cristobalite-type GeO₂(001) surface [P4₁2₁2], 5.5 Å film | PBE | surface energy γ: 1.4 J/m²
TaWN2 [P3m1], (11-20) surface, 9.1 Å film | PBEsol | work function φ: 4.2 eV
N₅Sc₄Y(100) surface [C2/m], 9.4 Å film | PBE | ionisation energy: 3.8 eV
HgSSeZn(112̄0) surface [R3m], 4.1 Å film | r2SCAN | ionisation energy: 5.9 eV
TlAlF4 [I4/mcm], neutral Tl vacancy, 24-atom cell, from the pure elements | LDA (remark: doubtful: it includes the strain energy of another functional's geometry) | defect formation energy: 3.0 eV
Ca₂F₆Sr(101̄0) surface [P3̄m1], 10.2 Å film | PBEsol | theoretical lowest direct band-gap energy E_dir: 5.992 eV
Ga4AlPAs4 [I-4m2], (100) surface, 8.0 Å film | r2SCAN+rVV10 | ionisation energy: 5.4 eV
Bi2Sb2SeTe5 [C2/m], sheet, 1 layer | r2SCAN+D3(BJ) | nearest-neighbor distance averaged over all atoms: 3.021 Å | thickness excluding van der Waals radii: 7.494 Å | lattice constant a: 4.276 Å | unit-cell parameter b: 7.410 Å
Au₈KNa₃ [P3m1] | PET-MAD-S 1.6 (machine-learned potential) | incompressibility: 71 GPa
NbSi₄W(100) surface [C2/m], 16.1 Å film | MACE-MPA-0 (machine-learned potential) | surface energy γ: 2.0 J/m²
GaIn₅Se₆ [Cm], 2D form, 2 layers | HSE06@PBE (remark: doubtful) | EA: 4.3 eV
Bi₂Te₃ [R3̄m] | TPSS | theoretical band gap: 0.3 eV; vs experiment: band gap = 0.13 eV (rhombohedral tetradymite, earlier experiments)